Calculated properties

calcite-type AlBO3 (space group R-3c), Si substituting for B, 1 in 8 / DFT-LDA (remark: doubtful: it includes the strain energy of another functional's geometry) / ΔE$_{sub}$ 3.74 eV
tetragonal CuBiSeO (space group P4/nmm, no. 129), (100) slab, 7.8 Å thick film / HSE06 hybrid DFT / computed band gap E$_g$ 1.25 eV; vs measured: bulk CuBiSeO (tetragonal ZrCuSiAs type, P4/nmm): band gap 0.8 eV (powder, 300 K, UV-Vis diffuse reflectance)
trigonal VMoS$_2$Se$_2$ (space group P3m1, no. 156), Va$_{\mathrm{Se}}^{0}$ center (next to 3 V), periodic cell with 24 atoms / PBE+D3(BJ) / density of states N(E) averaged over approximately E$_F$ ± 0.4 eV 0.274 states/eV per atom / net spin magnetisation per cell 0.000 μ_B / max. atomic spin moment m$_s$ 0.001 μ_B
In$_2$TeS, 2D slab / DFT (PBEsol) (remark: doubtful) / E$_{vac}$ − E$_{VBM}$ 5.87 eV
monoclinic Ge$_2$STe (space group Cm, no. 8), (010) slab, 4.0 Å thick film / HSE06@PBE / computed band gap E$_g$ 1.50 eV
monoclinic PtSnSe$_4$ (space group C2/m, no. 12), 2D slab, layer number N = 1 / vdW-DF / E$_{vac}$ − E$_{CBM}$ 4.97 eV
trigonal GeBi$_2$Sb$_2$Te$_7$ (space group P3m1, no. 156), v$_{\mathrm{Te}}^{0}$ center (site 5 of 7), periodic cell with 36 atoms / HSE06@PBE / computed widest band gap in the vicinity of the Fermi level 0.492 eV / computed HOMO-LUMO gap 0.492 eV
rhombohedral BiRh$_2$Zr$_2$Sb (space group R3m, no. 160), Se$_{\mathrm{Bi}}$ center, 1 out of 4 / r2SCAN meta-GGA (remark: doubtful: it includes the strain energy of another functional's geometry) / ΔE$_{sub}$ 0.43 eV